crystal	symmetry	case	method	remark	result	expt.
CrPt6Sb	P4/mmm	neutral Sb vacancy, 32-atom cell	r2SCAN meta-GGA	-	average DOS within approximately ±0.4 eV of the Fermi level 0.984 states/eV per atom; spin polarization near EF 38.71 %; largest atomic spin magnetic moment 3.327 Bohr magnetons	-
TaNbW2	#47	-	r2SCAN meta-GGA	-	average DOS within approximately ±0.4 eV of the Fermi level 0.732 states/eV per atom	-
Heusler Co2MnGa	-	nickel-for-manganese substitution, 1-in-8 replacement	WC	-	average DOS within approximately ±0.4 eV of the Fermi level 0.702 states/eV per atom; spin polarization near EF 44.84 %; total spin magnetic moment of the cell 31.28 Bohr magnetons; largest atomic spin magnetic moment 2.620 Bohr magnetons	-
WV2O6	#136	-	r2SCAN meta-GGA	-	average DOS within approximately ±0.4 eV of the Fermi level 0.366 states/eV per atom; spin polarization near EF 99.19 %; largest atomic spin magnetic moment 1.566 Bohr magnetons	ordered moment 0.9 μB (for V, neutron powder diffraction)
Ti4RhCo	#123	neutral antisite rhodium on the cobalt sublattice, supercell of 24 atoms	HSE06 hybrid DFT	-	average DOS within approximately ±0.4 eV of the Fermi level 0.464 states/eV per atom; spin polarization near EF 7.40 %	-
Zr5AlSb3	#193	-	HSE06 hybrid DFT	-	average DOS within approximately ±0.4 eV of the Fermi level 0.366 states/eV per atom	-
SrCaHf2Sb4	#10	-	revTPSS	-	average DOS within approximately ±0.4 eV of the Fermi level 0.253 states/eV per atom	-
Y10Sn3As3	P-62m	neutral O interstitial, 32-atom cell	r2SCAN+D3(BJ)	-	average DOS within approximately ±0.4 eV of the Fermi level 0.625 states/eV per atom	-
beta-Nb2C	#162	indium-for-niobium substitution, 1-in-18 replacement	r2SCAN meta-GGA	-	average DOS within approximately ±0.4 eV of the Fermi level 0.449 states/eV per atom	-
Au4Ag2Cd3	#12	-	DFT-LDA	-	average DOS within approximately ±0.4 eV of the Fermi level 0.272 states/eV per atom	-
Mg2Pt9Ag	#123	lithium-for-magnesium substitution, 1-in-4 replacement	DFT (PBEsol)	-	average DOS within approximately ±0.4 eV of the Fermi level 0.764 states/eV per atom	-
Au2Ag	#63	neutral silver self-interstitial, supercell of 36 atoms	DFT (PBEsol)	doubtful	average DOS within approximately ±0.4 eV of the Fermi level 0.263 states/eV per atom	-